At the LDA level, GaS (space group P63mc) shows an average volume per atom of 20.6 Å³ per atom. In the lab, GaS (P63/mmc) shows a volume of 21.57 Å³/atom (diffraction).
At the PBE level, ordered Mo0.5W0.5O3 (space group P4mm) shows an average volume per atom of 14.4 Å³ per atom.
At the MACE-MPA-0 (machine-learned potential) level, low cristobalite (O2Si) shows an average volume per atom of 15.5 Å³ per atom. Experimentally, it has a volume of 14.36 Å³/atom (301 K, diffraction).
At the MACE-MPA-0 (machine-learned potential) level, ordered Ta0.5Nb1.5O5 (space group Pm) shows an average volume per atom of 14.6 Å³ per atom.
At the MACE-MPA-0 (machine-learned potential) level, Cd3GaInO8Sn (space group Cm) shows an average volume per atom of 14.1 Å³ per atom.
At the PBE level, B2AsSb (space group P3m1) shows an average volume per atom of 16.1 Å³ per atom.
At the PBE+D4 level, tetragonal BiClO (space group P4/nmm) shows an average volume per atom of 18.6 Å³ per atom. In the lab, BiClO (P4/nmm) shows a volume of 18.49 Å³/atom (293 K, diffraction).
According to r2SCAN, ordered Mg0.25Zn0.75Cl2 (space group P1) has an average volume per atom of 25.9 Å³ per atom.